Q: What does MACE-MPA-0 (machine-learned potential) give for hexagonal Sr5BaO6 [#189]?
A: The Voigt–Reuss–Hill shear modulus is 38.93 GPa, the Young's modulus (Voigt–Reuss–Hill average) is 99.15 GPa, the frequency of the highest optical mode at Γ in the computed cell is 427.5 cm⁻¹, the energy of mixing ΔE_mix (reference states: BaO and SrO, both in space group P63/mmc) is 14.13 meV atom⁻¹, the ν (Hill average) is 0.273 and the polycrystalline longitudinal elastic wave velocity v_l is 4.949 km s⁻¹.

Task: estimate the revPBE0 result for rhombohedral ZrCu2Cl6 [#148].
Answer: computed E_g^dir 3.921 eV

Task: estimate the DFT-LDA result for WPt2SSe5 [P3m1].
Answer: DOS within ~0.2 eV of E_F 0.155 states/eV per atom

Q: What does DFT (PBEsol) give for cubic platinum(IV) sulfide [#227]?
A: The volume per atom is 21 Å^3/atom.
Experiment gives PtS2 (P-3m1) a volume of 18.26 Å³/atom (diffraction).

Q: What does DFT (PBEsol) give for CsZnInBr4Cl2 [C2]?
A: The ε(0) is 8.

Q: What does HSE06 hybrid DFT give for hexagonal VInSe2 [#187] (+2.25% shear, axes [0001] and [1-100]) (remark: without LO-TO splitting)?
A: The highest optical phonon frequency at Γ is 400 cm⁻¹.

Task: estimate the DFT (PBEsol) result for Cu5Si [P-62m].
Answer: bulk modulus B_0 171 GPa

Q: What does DFT (PBEsol) give for tetragonal AlScN2 [#115] (pressurized to 4 GPa)?
A: The volume per atom is 12 Å^3/atom.

Q: What does TPSSh give for monoclinic Bi2Ag2S3Se [#5] (in the Ag2Tl2S3Se lattice)?
A: The computed electronic band gap is 1.0 eV.

Task: estimate the r2SCAN meta-GGA result for orthorhombic TiNbC [#59].
Answer: calculated density 6.232 g/cm³, ⟨d_NN⟩ 2.133 angstrom, lattice constant a 3.089 angstrom, length of lattice vector b 4.253 angstrom, lattice constant c 6.198 angstrom and mean Nb-site bond distance (CN = 2) 2.163 angstrom

Task: estimate the HSE06 hybrid DFT result for tetragonal NbLaGe [#129] (remark: without LO-TO splitting).
Answer: highest optical phonon frequency at Γ 246 cm⁻¹

Q: What does DFT (PBEsol) give for orthorhombic perovskite bismuth indate [#33] (biaxially strained by +1% in the (010) plane)?
A: The volume per atom is 14 Å^3/atom.
Measurements on unstrained BiInO3 (Pna21) find a volume of 13.99 Å³/atom (diffraction).